Computed values

PBEsol gives a (001)-oriented film of AlCo6Fe5 (about 12 Å thick ({110} on the underlying cubic axes), with Cu for the outermost Co) a density of electronic states g(E) within roughly 0.2 eV on either side of the Fermi level of 0.837 states/eV per atom, a DOS spin polarization near E_F of -58.25 % and a highest spin magnetic moment among all atomic sites of 2.747 μ_B. PBEsol predicts that ordered Hf2.5Ti0.5Ni2Zn (I4/mmm, no. 139) has a ΔH_f of -0.3 eV/atom. HSEsol gives Cr substituting for Ge in Ga2GeO5 (Pnnm) (1 in 4) a calculated width of the largest electronic gap close to E_F of 3.870 eV, a calculated HOMO-LUMO energy gap ΔE_HL of 3.870 eV, a net spin magnetisation per cell of 2 μ_B and a highest spin magnetic moment among all atomic sites of 1.687 μ_B. HSE06 gives a neutral In vacancy (VIn) (site 1 of 3) in ordered Sc0.125In0.75Ga0.125N (C2/m, no. 12) (32-atom cell, from the pure elements) (remark: doubtful: it includes the strain energy of another functional's geometry) an energy of formation of 6.2 eV. Experiment gives AgGaS2 (Pna21) a band gap of 2.7 eV (nanostructure, 295 K, optical absorption). DD-RSH-CAM predicts that Sb replacing S (SbS) (site 2 of 2) in orthorhombic silver thiogallate (1 in 16) has a calculated width of the largest electronic gap close to E_F of 1.370 eV, a calculated HOMO-LUMO energy gap ΔE_HL of 1.370 eV, a net spin magnetisation per cell of 1 μ_B and a highest spin magnetic moment among all atomic sites of 0.287 μ_B. LDA gives NiCrN2 (110) (I-42d, no. 122) (4.5 Å film) a density of electronic states g(E) within roughly 0.2 eV on either side of the Fermi level of 0.618 states/eV per atom, a DOS spin polarization near E_F of 22.74 % and a highest spin magnetic moment among all atomic sites of 0.590 μ_B. N12-SX gives HfLi2K2Se4 (C2/m, no. 12) (remark: doubtful) a directional harmonic mean hole mass ⟨1/m_h*⟩⁻¹ of 0.591 m0. HISS predicts that Cu2ZnSnS4 (I-42m) has a calculated width of the largest electronic gap close to E_F of 1.666 eV and a calculated HOMO-LUMO energy gap ΔE_HL of 1.666 eV. PBEsol gives Ir replacing Ru (IrRu) in filled skutterudite Ru4PrAs12 (1 in 8) a density of electronic states g(E) within roughly 0.4 eV on either side of the Fermi level of 0.613 states/eV per atom, a DOS spin polarization near E_F of 55.00 %, a net spin magnetisation per cell of 3.486 μ_B and a highest spin magnetic moment among all atomic sites of 1.905 μ_B. OFR2 predicts that MgKSbCl6 (P312, no. 149) has an atomic volume of 28 Å³/atom. PET-OMAD-S (machine-learned potential) predicts that SnZnMg2Se4 (I-42m, no. 121) (remark: doubtful: the cell and its end members may not have kept one structure) has an alloy formation enthalpy from the I-42m parent compounds Zn3SnSe4 and Mg3SnSe4 of -6.167 meV atom⁻¹. SOGGA predicts that CuRuMo2 (110) (P4mm, no. 99) (4.5 Å film) (remark: doubtful) has a density of electronic states g(E) within roughly 0.2 eV on either side of the Fermi level of 0.866 states/eV per atom. PBEsol gives Sn replacing Ge (SnGe) in Zr3GeO8 (I-42m, no. 121) (1 in 4) a calculated width of the largest electronic gap close to E_F of 3.943 eV and a calculated HOMO-LUMO energy gap ΔE_HL of 3.943 eV. HSE06 predicts that a neutral V vacancy in Al2V2O7 (C2/c) (44-atom cell) (remark: doubtful) has a calculated width of the largest electronic gap close to E_F of 0.962 eV. r2SCAN gives a neutral Si-on-C antisite (site 1 of 2) in Si8C7Ge (F-43m) (64-atom cell, from the pure elements) an energy of formation of 2.5 eV. r2SCAN+D3(BJ) gives ordered KTe0.5Se1.5 (P21/c, no. 14) (remark: doubtful: it includes the strain energy of another functional's geometry) a ΔH_f of -0.8 eV/atom. MS-B86bl gives V6GeSb (Pm-3, no. 200) a density of electronic states g(E) within roughly 0.4 eV on either side of the Fermi level of 1.085 states/eV per atom. SevenNet-l3i5 (machine-learned potential) predicts that Mo2W3Nb4 (10-10) (P-3m1, no. 164) (3.9 Å film) has an E_surf of 2.7 J m-2. LDA predicts that neutral H in an interstitial position (H_i) in Pb2IrNaO6 (R3, no. 146) (40-atom cell) has a density of electronic states g(E) within roughly 0.4 eV on either side of the Fermi level of 0.371 states/eV per atom. r2SCAN gives CrLi2F6 (P42/mnm, no. 136) a highest spin magnetic moment among all atomic sites of 1.728 μ_B. SOGGA gives InAgGeO4 (100) (I-4, no. 82) (8.1 Å film) a calculated minimum vertical band gap of 1.070 eV. PBEsol+DMFT gives MnAl (manganese aluminum) (P4/mmm, no. 123) a maximum dynamically screened moment of a d shell in the paramagnetic state of 2.253 μ_B and a maximum equal-time d-shell moment of 2.751 μ_B. r2SCAN gives neutral antisite Ru on the Cu sublattice (RuCu) (site 8 of 8) in Al2Cu8NiRu (P3m1, no. 156) (36-atom cell) (remark: doubtful: the result may have an error that comes from the set-up or the analysis) an avg. 1NN radial relaxation around the defect (+ outward, − inward) of 0.014 Å. PBEsol gives OsCrKO6 (11-20) (P312, no. 149) (5.1 Å film) (remark: not the ground state) an E_surf of -0.1 J m-2. HSE06 predicts that a (001) film of La3Pt2Cu4 (about 8 Å thick ({10-11} on the underlying hexagonal axes), with Au for the outermost Cu) has a calculated E_gap of 0.0 eV. PET-OMat-S (machine-learned potential) gives Cu2Au8Mn (C2/m, no. 12) a lowest zone-centre optic mode frequency (negative when imaginary) of 49.14 cm-1. Experimentally, TaSe2 (P-6m2) has a = 3.43, c = 25.55 Å (4H(a)). r2SCAN+D3(BJ) predicts that 4Ha-tantalum diselenide has an a-axis lattice constant of 3.447 Å and a unit-cell parameter c of 25.65 Å. MS-B86bl predicts that a neutral Ca vacancy (VCa) in Au7Ca (Fm-3m, no. 225) (32-atom cell) has a density of electronic states g(E) within roughly 0.4 eV on either side of the Fermi level of 0.350 states/eV per atom. r2SCAN gives Hg2CdTe3 (010) (Cc, no. 9) (13.8 Å film) an average nearest-neighbour interatomic distance of 2.793 Å, a z_max − z_min of the slab's atomic positions of 12.11 Å and a shortest interatomic distance of 2.772 Å. r2SCAN+D3(BJ) predicts that InCuRhZr (110) (F-43m, no. 216) (9.1 Å film) has an E_surf of 1.9 J m-2. PET-OMat-S (machine-learned potential) gives Bi replacing Sn (BiSn) in SnPb2Se2Te (P3m1, no. 156) (1 in 4) a substitution energy of 0.5 eV. HSE06 gives TaTi2Ge (110) (P4/mmm, no. 123) (7.0 Å film) (remark: doubtful: it includes the strain energy of another functional's geometry) an E_surf of 2.0 J m-2.